Computed values

DFT (PBE) predicts that Ge1 Os1 (P2$_1$3) (under biaxial strain of +1.6% in the (111) plane, other dimensions fixed) has a strain energy per atom of 10.40 meV per atom and an avg. in-plane stress (+ = tension) of 6.585 GPa. RPBE predicts that Ga1 In1 S1 Te1 (Pmn2$_1$) (uniaxially strained by +3% along [100], zero transverse strain) has a hole effective mass (harmonic mean over directions) of 0.466 m_0. DFT (PBE) gives TiWN (P3m1) (-1.5% uniaxial strain along [0001]) a volume per atom of 12.2 Å³ per atom. DFT (PBEsol) predicts that Cu1 Li1 O4 P1 (R-3) (remark: not the ground state) has a maximum site-projected spin moment of 0.527 Bohr magnetons. MACE-MPA-0 (machine-learned potential) gives rocksalt HfN a G$_H$ of 128.6 GPa, an E$_{Hill}$ of 335.1 GPa, a second-order elastic constant C$_{11}$ of 505.9 GPa, a second-order elastic constant C$_{12}$ of 172.3 GPa, a second-order elastic constant C$_{44}$ of 108.0 GPa and a ν (Hill average) of 0.303. When HfN (Fm-3m) is measured, the shear modulus is 202 GPa (cubic), the Young's modulus is 530 GPa (fcc), the C11 is 679 GPa (295 K, neutron scattering), the C12 is 119 GPa (295 K, neutron scattering), the C44 is 150 GPa (rock salt) and the Poisson's ratio is 0.25 (cubic). vdW-DF-C09 gives 1T-HfSe$_2$ a lowest ω$_{opt}$(Γ) (< 0 if imaginary) of 100.3 cm⁻¹. rVV10 gives Ge2VSbS5 (P3m1) a volume per atom of 21.2 Å³ per atom. DFT (PBE) gives TiNb3Li4 (Im-3m) a lowest ω$_{opt}$(Γ) (< 0 if imaginary) of 73.31 cm⁻¹. PET-OMat-S (machine-learned potential) predicts that As1 Ga3 N2 (Imm2) has a volume per atom of 15.0 Å³ per atom. DFT (PBE) gives wurtzite InAs a G$_H$ of 24.13 GPa, an E$_{Hill}$ of 62.06 GPa, a relative energy vs. the sphalerite-type polymorph of 9.18 meV per atom, a ν (Hill average) of 0.286, a Vickers hardness predicted by an empirical model of 3.644 GPa and a polycrystalline longitudinal sound velocity of 3.891 km/s. Measurements on InAs (F-43m) find a shear modulus of 28 GPa, a Young's modulus of 74 GPa, a Poisson's ratio of 0.282 (isotropic average of measured elastic constants), a Knoop hardness of 3.8 GPa and a longitudinal speed of sound of 4.28 km/s. DFT (PBE) predicts that Ba2 S6 V1 Zr1 (P-3m1) (constrained to the Sr$_2$ZrVS$_6$ lattice) has a mean density of states in a window of roughly ±0.2 eV centred on E$_F$ of 0.380 states/eV per atom, a spin polarization around the Fermi energy of 57.05 % and a maximum site-projected spin moment of 0.545 Bohr magnetons. SevenNet-0 (machine-learned potential) gives Ge4 Pb1 Sn3 (Amm2) a lowest ω$_{opt}$(Γ) (< 0 if imaginary) of 29.10 cm⁻¹. DFT (PBE) predicts that calcite-type GaBO3 (R-3c) (-3% biaxial strain in the (0001) plane) (remark: doubtful) has a hole effective mass (harmonic mean over directions) of 1.727 m_0 and a strain energy per atom of 25.51 meV per atom. PET-OMat-S (machine-learned potential) predicts that Ga3 N5 Sb2 (R3m) (remark: without LO-TO splitting) has a highest phonon wavenumber at q = 0 (without LO–TO splitting) of 654 cm⁻¹. HSE06@PBE gives CdI2-type HfS$_2$ (under biaxial strain of +1.6% in the (0001) plane) a theoretical electronic band gap of 1.86 eV. Experimentally, unstrained HfS2 (P-3m1) has a band gap of 2.0 eV (indirect). PW91 gives B1 AgBr (P21/m symmetry prior to optimization) a theoretical electronic band gap of 0.65 eV. Experimentally, it has a band gap of 2.81 eV (approximate).